Simulation summary

CsVF3 (Pm-3m)
functional: PBEsol+D3(BJ)-ATM
G$_{H}$: 42.50 GPa
Hill Young's modulus E$_{H}$: 108.6 GPa
largest local magnetic moment (spin contribution): 2.345 μB
ν$_{VRH}$: 0.278
longitudinal acoustic velocity (polycrystalline average): 5.040 km s⁻¹
isotropic aggregate V$_{S}$: 2.796 km s⁻¹

ordered GaTe$_{0.5}$Se$_{0.5}$ (No. 99)
functional: optB88-vdW
K$_{0}$: 39 GPa

Ag$_{2}$O (No. 225)
functional: LDA
lowest q = 0 optical phonon frequency ν$_{opt}$ (minus sign if imaginary): -108.4 1/cm

InGa3Te2S2 (P3m1), +1.12% shear strain between [1-100] and [11-20]
functional: HSE12s
calculated minimum direct band gap: 0.600 eV

S$_{2}$Zr (No. 12)
functional: r2SCAN
formation energy from the elements: -1.77 eV/atom
measured: S2Zr (α, P-3m1): formation enthalpy = -577.39 kJ/mol (298 K)

HfSe$_{6}$SnZr (No. 149), (0001) plane strained biaxially by -0.5%
functional: r2SCAN+D3(BJ)
cell length a: 6.543 angstrom
length of lattice vector c: 6.275 angstrom
density: 6.155 g/cm³
mean NN distance: 2.679 angstrom
shortest bond length from Zr to its first coordination sphere: 2.696 angstrom
largest Zr–ligand distance in the first coordination shell: 2.696 angstrom

Zr2AgAl (P4/mmm)
functional: PBEsol
formation energy from the elements: -0.31 eV/atom

SiF4 (I-43m)
functional: HSE06+D3
remark: without LO-TO splitting
ω$_{max}$(Γ): 987 1/cm

La$_{3}$Zn (No. 123)
functional: PBEsol
formation energy from the elements: -0.14 eV/atom

B$_{2}$FeMn (No. 38), (001) plane strained biaxially by +1.5%
functional: r2SCAN
net magnetic moment μ: 1.13 μB per atom
measured: unstrained B2FeMn (alloy, Pnma): saturation moment per atom = 0.6816 μB (magnetometry)

Hf$_{3}$N$_{4}$W (No. 65)
functional: r2SCAN
formation energy from the elements: -1.40 eV/atom

L12 Rh$_{3}$Ta (No. 221), uniaxial strain ε = -2.4% along [110]
functional: r2SCAN
remark: without LO-TO splitting
ω$_{max}$(Γ): 253 1/cm

Cl$_{2}$CsF$_{2}$In (No. 123)
functional: HSE06
volume: 25.8 Å3/atom

SeTe$_{5}$Zr$_{3}$ (No. 156), (0001) plane strained biaxially by -1.6%
functional: rVV10
lowest q = 0 optical phonon frequency ν$_{opt}$ (minus sign if imaginary): 20.80 1/cm

Na2SnCl6 (P-31m)
functional: r2SCAN
maximum zone-centre phonon frequency ω$_{max}$ of the modelled cell: 304.3 1/cm

CdAl4N4Te (R3m)
functional: mBEEF
volume: 14.5 Å3/atom

HgI$_{3}$PZn$_{2}$ (No. 6)
functional: HSE06
effective mass of electrons: 0.21 m_0

As$_{2}$CoLaRu (No. 119)
functional: PBEsol
ρ(300 K): 56.1 μΩ-cm

CuPSe (No. 62)
functional: HSE06
density of states within about 0.4 eV of the Fermi energy: 0.093 states/eV per atom

LaOS (No. 139)
functional: PBEsol
lowest q = 0 optical phonon frequency ν$_{opt}$ (minus sign if imaginary): 82.54 1/cm
lattice thermal conductivity at room temperature, averaged over x, y and z: 9.308 W/m-K
300 K lattice thermal conductivity (LTC) transverse to the c axis: 12.03 W/m-K
lattice thermal conductivity in the c direction at room temperature: 3.874 W/m-K
directionally averaged lattice thermal conductivity at room temperature without isotope scattering: 9.344 W/m-K

Al$_{2}$Bi$_{2}$GaInP$_{2}$ (No. 38)
functional: PET-OMat-S (machine-learned potential)
isotropic aggregate V$_{S}$: 2.132 km s⁻¹
Debye temperature (elastic): 233.0 K

ordered In$_{0.5}$Al$_{0.5}$Se (No. 62)
functional: PET-OMat-S (machine-learned potential)
formation energy from the elements: -0.63 eV/atom

Ag$_{2}$O$_{2}$S (No. 43)
functional: HSE06
remark: doubtful: it includes the strain energy of another functional's geometry
Ag$_{2}$O$_{3}$–Ag$_{2}$S$_{3}$ mixing energy (Fdd2 endmembers as reference): 89.11 meV/atom

Ir$_{5}$RhSi$_{4}$ (No. 12)
functional: r2SCAN
shortest bond length from Ir to its first coordination sphere: 2.382 angstrom
largest Ir–ligand distance in the first coordination shell: 2.921 angstrom